## Mg3Au, (0001)-oriented slab, about 8 Å thick
LDA+SOC results
calculated bandgap energy: 0.00 eV

## Sn3Si3N8 [P-6], In substituting for Si, 1 in 6
PBEsol results
substitutional energy: 4.58 eV

## monoclinic PtNiGeSi [P2_1/m]
PET-OMat-S (machine-learned potential) results
shear modulus (VRH average): 57.08 GPa
E_Hill: 151.0 GPa

## BaFe2P2 [I4/mmm], (101) surface, 10.8 Å film
PBEsol results
remark: doubtful
work function φ: 4.27 eV

## cubic ordered Al0.25In0.75N [P-43m]
LDA results
remark: doubtful: it includes the strain energy of another functional's geometry
energy relative to the composition-weighted average of InN and AlN in their F-43m forms: 31.77 meV atom⁻¹

## orthorhombic ordered WGe0.5Si1.5 [Amm2]
PBE results
V/N: 14.1 Å³ per atom

## rhombohedral KO3Br(11-20) surface [R3m], 18.1 Å film
r2SCAN results
calculated bandgap energy: 4.51 eV

## CuPt-ordered InAs0.5Sb0.5
HSE06 results
calculated bandgap energy: 0.00 eV
experiment: InAs0.5Sb0.5 (alloy, zinc blende, F-43m): band gap 0.11 eV (film, 5 K, magneto-infrared transmission)

## monoclinic MnSe2O6 [P2_1/c], antimony-on-selenium substitution, 12.5% Sb
PBEsol results
total spin magnetic moment of the cell: 11 μ_B
maximum atom-resolved spin moment: 2.668 μ_B

## orthorhombic ordered Sn0.5Ge0.5Se0.5Te0.5 [Pmc2_1], 2D sheet, 3 layers
rev-vdW-DF2 results
remark: doubtful
ionization energy: 4.43 eV

## rhombohedral PdNi4(10-11) surface [R-3m], 6.7 Å film
PBE results
surface energy per unit area: 1.92 J m⁻²

## tetragonal RuNiAl3(100) surface [I4mm], 10.7 Å film
PBE results
work function φ: 4.09 eV